Calculated properties

We ran PET-OMat-S (machine-learned potential) on FeCoNi (I4mm) and found that its VRH shear modulus G is 56.86 GPa, its aggregate Young's modulus Y (VRH) is 153.6 GPa, its C11 is 317.3 GPa, its C12 is 66.26 GPa, its C13 is 132.4 GPa and its C33 is 244.6 GPa. In experiments on FeCoNi (alloy, Fm-3m), the Young's modulus is 174 GPa (isotropic average from single-crystal sound velocities). In experiments on FeCoNi (Fm-3m), the shear modulus is 60 GPa (polycrystal).
When beta-Ge3N4 is calculated with revPBE+D3(BJ), the E_form is -0.07 eV atom⁻¹. In experiments on Ge3N4 (phase not stated), the formation enthalpy is -67 kJ/mol (298 K).
When Ba1 Ca2 F6 (P-3m1, no. 164) is calculated with PBEsol, the VRH shear modulus G is 28.82 GPa, the aggregate Young's modulus Y (VRH) is 76.48 GPa, the C11 is 102.6 GPa, the C12 is 58.52 GPa and the C13 is 55.16 GPa.
We ran PBE on a sheet of MnFeCl4 (C2/m) (1 layer) and found that its total magnetic moment per atom is 1.50 μB per atom.
When the (11-20) facet of ordered Mg0.5Zn0.5O (P3m1, no. 156) (t_film = 6.6 Å) is calculated with HSE06@PBE, the IP is 7.30 eV.
We ran EAM (force field) on the (110) facet of L10 NiCu (t_film = 7.1 Å) and found that its surface energy γ is 2.67 J/m².
When the (110) facet of Au1 Sn3 (P4/mmm, no. 123) (t_film = 6.3 Å) is calculated with PBEsol, the mean distance to the closest neighbouring atom is 2.751 Å, the z_max − z_min of the slab's atomic positions is 4.082 Å and the shortest nearest-neighbor distance is 2.659 Å.
We ran PBEsol on a neutral germanium-on-tin antisite (Ge_Sn) in ordered Sn0.5Si1.5GeC (P3m1, no. 156) (32-atom host supercell, chemical potentials taken from the elemental phases) and found that its E_f is -0.14 eV.
We ran PBE on the (10-10) facet of Ba1 Cu1 (P6_3/mmc, no. 194) (t_film = 11.6 Å) and found that its mean density of states in a window of roughly ±0.2 eV centred on EF is 0.786 states/eV per atom.
We ran PBEsol on a film with its surfaces parallel to the (110) planes of Co1 Fe1 (thickness of about 10 Å, with substitution of the outermost Fe by Pt) and found that its mean distance to the closest neighbouring atom is 2.387 Å, its thickness between the outermost atoms is 8.292 Å and its nearest-neighbour distance from a substitution site to the rest of the slab is 2.437 Å.
We ran HSEsol on the (11-20) facet of ordered Si0.5Ge0.25Sn0.25 (P3m1, no. 156) (slab thickness 6.2 Å, H-passivated) and found that its calculated direct band gap is 3.046 eV.
We ran PBEsol on Al2 In1 O6 Sc1 (Cm, no. 8) and found that its cell volume per atom is 11.5 Å³ per atom.
We ran MACE-MPA-0 (machine-learned potential) on La1 Nb1 Pb2 S6 (Pmm2, no. 25) and found that its ω_max(Γ) of the simulation cell is 489.8 cm⁻¹.
When a gallium-on-zinc substitution (Ga_Zn) (site 2 of 5) in Mg1 O6 Zn5 (P3m1, no. 156) (1 out of 15) is calculated with PBEsol, the calculated max. energy gap near EF is 0.638 eV and the calculated E_LUMO − E_HOMO is 0.000 eV.
When InGaAlAsSb2 (Cm) is calculated with MACE-MPA-0 (machine-learned potential), the E_form is -0.20 eV atom⁻¹.
When Ge2 Ir2 Pd1 Pt1 Si2 (Pm, no. 6) is calculated with MACE-MPA-0 (machine-learned potential), the polycrystalline shear wave velocity is 2.389 km/s and the θD^el is 319.9 K.